Calculated properties

r²SCAN run on triclinic GaOPS3 in No. 1, +1.2% uniaxial strain parallel to [001] finished: computed Eg = 3.4 eV
RS-DDH run on monoclinic strontium orthogermanate in No. 11 finished: computed Eg = 6.7 eV
RS-DDH run on fergusonite yttrium niobate in No. 15 finished: computed Eg = 5.8 eV [experimental value: optical gap = 4.3 eV (luminescence excitation spectrum)]
LDA run on hexagonal Cu2Sc in No. 191 finished: computed Eg = 0.0 eV
DD-r²SCANH run on cubic Ca2GeO6Si in No. 225 finished: computed Eg = 5.6 eV
HSE12 run on monoclinic bismuth tetratitanate in No. 12 finished: computed Eg = 4.0 eV [experimental value: Bi2Ti4O11 (monoclinic, C2/c): optical gap = 3.24 eV (powder, UV-Vis diffuse reflectance)]
HSE12s run on In4AsP3 in Cm finished: computed Eg = 1.2 eV
GW (G0W0 from HSE06) run on rhombohedral CdF6Pb in No. 148 finished: computed Eg = 6.0 eV
mBJ run on tetragonal niobium nitride in No. 109, +2.4% isotropic strain within the (001) plane finished: computed Eg = 0.6 eV [experimental value: unstrained NbN (Fm-3m): band gap = 0 eV (a metal, no gap)]
HSE06 run on cubic Cu3Li in No. 221 finished: computed Eg = 0.0 eV
rVV10 run on tetragonal AuTa3Zn2 in No. 123, lattice fixed to that of Ta3CuZn2 finished: computed Eg = 0.0 eV
PBEsol run on Sc3SeS in P2/m finished: computed Eg = 0.0 eV